Simulation summary

PBE run on B2 AlIr, pressure: 2.5 GPa finished: bulk modulus = 241 GPa
PBEsol run on PtCu3 (Pm-3m), at 1.5 GPa finished: bulk modulus = 205 GPa
PBEsol run on fcc elemental silver finished: bulk modulus = 118 GPa [lab value: bulk modulus = 103.6 GPa (fcc, 298 K)]
PBEsol run on C2NbTa (No. 187) finished: bulk modulus = 261 GPa
PBEsol run on AlGaN2 (I-42d) finished: bulk modulus = 194 GPa
PBEsol run on zinc-blende ZnSe finished: bulk modulus = 65 GPa [lab value: bulk modulus = 62.4 GPa]
PBEsol run on BInPSb (No. 160), under biaxial strain of -1.5% in the (0001) plane finished: bulk modulus = 85 GPa
PET-OMAD-S (machine-learned potential) run on HfN3Ti2 (No. 139) finished: bulk modulus = 249 GPa
PBEsol run on sodium titanium disulfide (NaTiS2) (No. 166) finished: bulk modulus = 68 GPa
PBEsol run on fergusonite yttrium niobate (No. 15) finished: bulk modulus = 155 GPa
PET-MAD-S 1.6 (machine-learned potential) run on Ca3SbCl3 (Pm-3m) finished: bulk modulus = 34 GPa
PBEsol run on ScCu (Pm-3m), on the lattice of ScAu finished: bulk modulus = 54 GPa
PET-OMAD-S (machine-learned potential) run on CuRuTi2 (No. 99) finished: bulk modulus = 158 GPa
LDA run on L12 Au3Cu finished: bulk modulus = 192 GPa
PBEsol run on AlB2-type ScB2 (P6/mmm) finished: bulk modulus = 200 GPa [lab value: bulk modulus = 196 GPa (powder, high-pressure X-ray diffraction)]
r2SCAN run on rock-salt lanthanum monoselenide finished: bulk modulus = 73 GPa [lab value: bulk modulus = 74 GPa (powder, synchrotron X-ray diffraction in a diamond anvil cell)]